DFT results

At the LAK level, vacancy-ordered double perovskite Rb₂SeBr₆ (-2.4% [111] uniaxial strain) (remark: doubtful) shows an effective mass of electrons of 0.40 m_e.
According to DFT-PBEsol, monoclinic Mn₂Fe₃Co₂Pt [No. 12] (+1.2% [001] uniaxial strain) has a first-shell Mn bond distance (max.) of 2.500 Å and an average strain perpendicular to the loading direction of -0.437 %.
According to DFT (LDA), trigonal Ca₂AsI [No. 156] (+3.38% shear deformation between [0001] and [11̄00]) has a strain energy Es of -1.274 meV per atom and a shearing stress of -0.353 GPa.
According to hybrid DFT (HSE06), tetragonal MgHgPb₂P₄ [No. 82] has a calculated minimum direct band gap of 0.347 eV and a hole eff. mass (directional harmonic avg.) of 0.084 m_e.
At the SCAN level, AlB2-type ZrB2 [P6/mmm] (-3% uniaxial strain along [1-100]) shows a D(E) averaged from about 0.2 eV below to about 0.2 eV above EF of 0.095 states/eV per atom, a strain energy Es of 17.07 meV per atom and a uniaxial tensile stress (negative in compression) of -17.86 GPa.
According to hybrid DFT (HSE06), Sn4C3O [Cmmm] has a D(E) averaged from about 0.2 eV below to about 0.2 eV above EF of 0.168 states/eV per atom.
According to DFT-PBEsol, tetragonal AgCuAlInSe₄ [No. 82] has a lowest ω_opt(Γ) (< 0 if imaginary) of 42.06 cm^-1.
At the HSE06+D3 level, monoclinic C₆H₈N₂O₂ [No. 14] ((010)-plane biaxial strain: +2%, cell clamped out of plane) shows a calculated minimum direct band gap of 3.397 eV, a strain energy Es of 0.322 meV per atom and an average in-plane stress (tensile positive) of 0.619 GPa.
At the DFT (r2SCAN) level, FeCo4Pt [F-43m] shows a calculated energy band gap of 0.00 eV.
At the DFT (r2SCAN) level, monoclinic Te₂SeSO₈ [No. 8] shows a hole eff. mass (directional harmonic avg.) of 3.488 m_e.
According to MACE-MPA-0 (machine-learned potential), orthorhombic Zr₂Rh₄CoNi [No. 65] has a VRH shear modulus G of 88.25 GPa, a Young's modulus (Voigt–Reuss–Hill average) of 228.9 GPa, an isotropic Poisson ratio (VRH) of 0.297, a vL (polycrystal) of 5.567 km/s, a polycrystalline transverse sound velocity of 2.991 km/s and an elastic-constant Debye temperature TD of 403.4 K.
At the DFT (r2SCAN) level, monoclinic Pd₂Ni₃In₂ [No. 12] (+4.5% shear deformation between [100] and [010]) shows a D(E) averaged from about 0.2 eV below to about 0.2 eV above EF of 0.667 states/eV per atom, a strain energy Es of 5.786 meV per atom and a shearing stress of 2.902 GPa.
According to B1WC, In4Te2SeS [R3m] has a calculated energy band gap of 0.80 eV.
According to SOGGA, orthorhombic Sr₂Cu₃O₅ [No. 65] has a D(E) averaged from about 0.2 eV below to about 0.2 eV above EF of 0.320 states/eV per atom.
According to DFT-PBEsol, TaTiNbMo3 [Cm] has a cell volume per atom of 16.1 Å3/atom.
At the DFT (r2SCAN) level, monoclinic strontium sulphite (SrSO₃) [No. 11] shows a calculated energy band gap of 4.98 eV.
At the DFT (r2SCAN) level, tetragonal LiHg₂InSe₂S₂ [No. 81] (+1% (001) biaxial strain) shows a unit-cell edge length a of 5.974 Å, a unit cell dimension c of 11.72 Å, a density ρ of 5.916 g/cc, an average distance from each atom to its closest neighbor of 2.516 Å, a shortest In–neighbor distance in the first coordination shell of 2.494 Å and a first-shell In bond distance (max.) of 2.594 Å.
At the BEEF-vdW level, trigonal Hf₃ZrIn₂C₂ [No. 164] (P3̄m1-type order, 17% pairs of dissimilar atoms) (remark: doubtful: it includes the strain energy of another functional's geometry) shows an energy relative to the P3m1 ordering of 0.014 meV per atom.
According to DFT (r2SCAN), monoclinic magnesium metavanadate (MgV₂O₆) [No. 12] (remark: doubtful: this method may have relaxed the cell to another structure than the given one) has a cell volume per atom of 13.0 Å3/atom. Experiment gives MgV2O6 (C2/m) a volume of 11.28 Å³/atom (diffraction).
At the rev-vdW-DF2 level, MoW3Te8 [Imm2] (+2% biaxial strain in the (010) plane) shows a strain energy Es of 9.172 meV per atom and an average in-plane stress (tensile positive) of 2.850 GPa.
At the hybrid DFT (HSE06) level, tetragonal La₅AgSe₈ [No. 82] shows a formation energy from the elements of -2.07 eV/atom.
At the DFT (LDA) level, tetragonal Al₂GeSe [No. 122] (-0.8% (001) biaxial strain) shows a hole eff. mass (directional harmonic avg.) of 0.490 m_e.
According to PBE0-1/3, trigonal Cs₂LiCoF₆ [No. 164] has a net magnetic moment μ of 0.40 μB/atom.
At the PET-OMAD-S (machine-learned potential) level, HfTiCSi [Pm] (+3% biaxial strain in the (100) plane) shows a strain energy Es of 23.72 meV per atom and an average in-plane stress (tensile positive) of 8.454 GPa.
At the LDA+SOC level, hexagonal VSSe [No. 186] (remark: not the ground state; doubtful) shows a calculated energy band gap of 0.00 eV.
According to hybrid DFT (HSE06), C16 Al₂Cu (+1.2% (100) biaxial strain) has a calculated energy band gap of 0.00 eV. Experimentally, unstrained Al2Cu (Al2Cu type, I4/mcm) has a band gap of 0 eV (a metal, no gap).
At the optB88-vdW level, Cd4Te3S [Pm-3m] shows a formation energy from the elements of -0.40 eV/atom.
At the BLYP level, orthorhombic Sc₄S₃ [No. 65] shows a D(E) averaged from about 0.2 eV below to about 0.2 eV above EF of 0.537 states/eV per atom.
At the MACE-MPA-0 (machine-learned potential) level, rhombohedral GeSn₃S₇Se [No. 160] shows a lowest ω_opt(Γ) (< 0 if imaginary) of 62.22 cm^-1.
At the DFT (r2SCAN) level, monoclinic Y₃Sc₃AsS₅ [No. 8] shows a D(E) averaged from about 0.4 eV below to about 0.4 eV above EF of 0.453 states/eV per atom.
At the DFT (r2SCAN) level, orthorhombic W₃Mo₄ [No. 42] (under an applied pressure of 4 GPa) shows a unit-cell edge length a of 3.148 Å, a lattice parameter b of 4.457 Å, a unit cell dimension c of 31.15 Å, a density ρ of 14.21 g/cc, an average distance from each atom to its closest neighbor of 2.723 Å and a shortest Mo–neighbor distance in the first coordination shell of 2.715 Å.
At the PBEsol+SOC level, hexagonal UCuGe [No. 187] shows a D(E) averaged from about 0.2 eV below to about 0.2 eV above EF of 2.431 states/eV per atom, a maximum atom-resolved spin moment of 1.767 Bohr magnetons and a largest single-atom μ_orb (magnitude) of 2.178 Bohr magnetons.